Simulation summary

Mg2HgN2 (C2/m)
functional: HSE06
calculated band gap: 2.07 eV

NbRuRhCu (Pmmm)
functional: SCAN
calculated band gap: 0.00 eV

PbCd₂S₂Se (Cmc2₁, #36)
functional: HSE06
calculated band gap: 2.63 eV

1T-NiTe₂
functional: rSCAN
calculated band gap: 0.00 eV
experiment: band gap 0 eV (a metal, no gap)

ZrCo₂P₂ (P-3m1, #164), ε_[11-20] = +2%, uniaxial
functional: PBEsol+DMFT
calculated band gap: 0.00 eV

RbO3Cl (R3m), on the lattice of CsO3Cl
functional: MGGAC
calculated band gap: 6.53 eV

Al4Se3S3 (Cm)
functional: HSE06+D3(BJ)
calculated band gap: 2.24 eV

LaRh₂In₂B (P4/mmm, #123), with the lattice vectors of LaCo₂In₂B
functional: vdW-DF-cx
calculated band gap: 0.00 eV